First-principles data

Formula	Symmetry	Method	Volume [Å³ per atom]	measured
Ti3RhPt2	No. 123	r2SCAN meta-GGA	15.2	-
YPd3	No. 194	r2SCAN meta-GGA	17.3	YPd3 (Pm-3m): volume = 16.74 Å³/atom (diffraction)
C10H16Cl2N4	C2/c	r²SCAN+rVV10	9.5	-
NiFe3Sb2(PO4)6	No. 146	r²SCAN+U	12.7	-
KCoI3	P63/mmc	r²SCAN+U+rVV10	36.0	-
H	P63/mmc	r²SCAN+rVV10	13.2	-
SrLa3P4	P2/c	r²SCAN+rVV10	28.0	-
magnesium tetraphosphide	No. 14	r2SCAN meta-GGA	19.7	volume = 19.46 Å³/atom (diffraction)
Hf3Zn2Al4	No. 12	r2SCAN meta-GGA	17.1	-
HfZrCo2	Fm-3m	r2SCAN meta-GGA	16.2	-
Ti3Ir3Al2	R3m	r2SCAN meta-GGA	14.6	-
C28H28N4O2S2	No. 2	r²SCAN+rVV10	9.6	-
Bi2Cu3O8	No. 14	r²SCAN+U	12.5	-
Cr4(P4O13)(PO4)(P2O7)	P-1	r²SCAN+U	12.1	-
Ti2MoPt	P4/mmm	r2SCAN meta-GGA	15.4	-
VCoB3	No. 63	r2SCAN meta-GGA	7.7	volume = 7.95 Å³/atom (diffraction)
Lu5Re2O12	No. 12	r2SCAN meta-GGA	12.5	-
Pd9PtSb2	No. 123	r2SCAN meta-GGA	15.8	-
C10H18O4Sn2	No. 2	r²SCAN+rVV10	10.0	-
Ni2MnS6	No. 12	r²SCAN+rVV10	17.6	-
Cr4O3F9	No. 1	r²SCAN+U	11.3	-
LaPd3Sn2	No. 12	r2SCAN meta-GGA	21.2	-
Fe6CoIr5	Immm	r2SCAN meta-GGA	13.3	-
Sc2MnNi9	P4/mmm	r2SCAN meta-GGA	12.0	-
HfH2S	No. 160	r2SCAN meta-GGA	10.9	-
Ag2GaGeTe4	No. 82	r²SCAN+rVV10	31.3	-
Y2Pd2Sn	No. 65	r2SCAN meta-GGA	22.3	-
BiMn2InO6	No. 146	r²SCAN+U	11.9	-
NpOBr	No. 166	r²SCAN+rVV10	22.8	-
LaAg2Cl5	C2/c	r²SCAN+rVV10	26.6	-
K2GeBr4	Fdd2	r²SCAN+rVV10	33.6	-
C24H20Mn3N10O10	No. 2	r²SCAN+rVV10	10.1	-